Simulation summary

orthorhombic Ho2Mn5C4 (Fmmm, No. 69) by GGA-PBE → lattice constant a 4.903 angstrom, lattice constant b 9.636 angstrom, lattice parameter c 10.36 angstrom
n = 2 Ruddlesden–Popper Ba3Hf2S7 by HSE → lattice constant a 4.958 angstrom, lattice parameter c 25.54 angstrom, density 5.255 g cm⁻³, mean NN distance 2.675 angstrom
SrAsH (R3m), -0.75% biaxial strain in the (0001) plane by HSE → lattice constant a 4.734 angstrom, lattice parameter c 10.27 angstrom, density 4.087 g cm⁻³, mean NN distance 1.943 angstrom, d_min(As–first shell) 1.544 angstrom, longest As bond length in the first coordination shell 1.544 angstrom
Ta2Co (I4/mcm), +0.8% uniaxial strain along [001] by r²SCAN → lattice constant a 6.071 angstrom, lattice parameter c 5.009 angstrom, density 15.14 g cm⁻³, mean NN distance 2.567 angstrom, d_min(Ta–first shell) 2.598 angstrom, longest Ta bond length in the first coordination shell 3.220 angstrom; vs expt.: unstrained Ta2Co (I4/mcm): a = 6.116, c = 4.969 Å (diffraction)